monoclinic AlHgCsP2 (C2/m, no. 12) by SCAN (remark: doubtful) → mh* (harmonic average over directions) 0.456 m₀
orthorhombic Pd5Ni5Ta2 (Pmmm, no. 47) by optB88-vdW → mean density of states in a window of roughly ±0.4 eV centred on EF 0.766 states/eV per atom
orthorhombic Mo3NP (Cmcm, no. 63) by r²SCAN → volume per atom 13 Å³ per atom
NbPt (Pm-3m) by GAM (remark: without LO-TO splitting) → highest phonon wavenumber at q = 0 (without LO–TO splitting) 117 cm-1
rhombohedral Pb2Ca (R-3m, no. 166) by LDA → Debye temperature from elastic wave velocities 173.3 K
tetragonal AlCo2Ta2As (I-42d, no. 122) by HSE → computed Eg^dir 1.295 eV
triclinic C6H18N8O6S2 (P-1, no. 2), -2.4% biaxial strain in the (001) plane by HSE06+D3 → volume per atom 9 Å³ per atom [measured: unstrained C6H18N8O6S2 (P-1): volume 9.19 Å³/atom (100 K, diffraction)]
hexagonal Rh3BaGe2 (P6/mmm, no. 191) by rev-vdW-DF2 (remark: doubtful) → mean density of states in a window of roughly ±0.2 eV centred on EF 0.279 states/eV per atom
monoclinic NbTa3C5 (Cm, no. 8) by r²SCAN → average distance from the C site to its first coordination shell 2.207 Å
tetragonal FeY2O4 (I4/mmm, no. 139) by WC → computed band gap 0.0 eV
cubic Heusler GaMn3 by r²SCAN (remark: not the ground state) → volume per atom 13 Å³ per atom
tetragonal AlNi2Pd (P4/mmm, no. 123) by GGA-PBEsol → polycrystalline longitudinal sound velocity 5.975 km s⁻¹, polycrystalline transverse sound velocity 3.119 km s⁻¹, Debye temperature from elastic wave velocities 452.8 K
MgIn2S4 (R-3m) by PET-OMat-S+D3(BJ) (machine-learned potential) (remark: without LO-TO splitting) → highest phonon wavenumber at q = 0 (without LO–TO splitting) 396 cm-1
triclinic BiPTe2S4 (P1, no. 1) by ωB97X → computed band gap 6.3 eV
Si2GeC3 (Cm) by AM05 (remark: doubtful: it includes the strain energy of another functional's geometry) → energy per atom referenced to the Cm-ordered phase with 50% unlike pairs 13.57 meV per atom
SrAuO2 (P4/mmm) by GGA-PBEsol → volume per atom 15 Å³ per atom
hexagonal ordered Mo0.5W0.5C (P-6m2, no. 187) by WC → mean density of states in a window of roughly ±0.2 eV centred on EF 0.190 states/eV per atom, avg. Fermi velocity vF 5.125 10⁵ m/s
monoclinic ZrAl2BaO6 (P21/c, no. 14), +2.4% biaxial strain in the (001) plane by r²SCAN → longest Zr–neighbour distance in the first coordination sphere 2.309 Å, lattice strain Δd/d0 of the (001) planes -2.421 %
GdLa2O4Cl (P4/mmm) by HSE12s → computed band gap 3.8 eV
SnTe (P63/mmc), started as NiAs type by HSE → mean density of states in a window of roughly ±0.2 eV centred on EF 0.125 states/eV per atom
orthorhombic MnCrSb2O8 (Cmmm, no. 65) by optPBE-vdW → net spin moment 0.6 μB/atom
rhombohedral TiVCN (R3m, no. 160), on the lattice of VHfCN by r²SCAN → mean density of states in a window of roughly ±0.2 eV centred on EF 0.506 states/eV per atom, avg. Fermi velocity vF 3.725 10⁵ m/s
monoclinic VZr5C6 (C2/m, no. 12) by GGA-PBEsol (remark: doubtful: two programs disagree under PBEsol) → index of refraction n for 589 nm light 3.841, extinction coefficient κ (λ = 589 nm) 2.354, extinction coefficient κ (λ = 193 nm) 2.169
orthorhombic AgAu2Ni3Sb2 (Amm2, no. 38) by OFR2 (remark: doubtful: it includes the strain energy of another functional's geometry) → E_f 0.1 eV/atom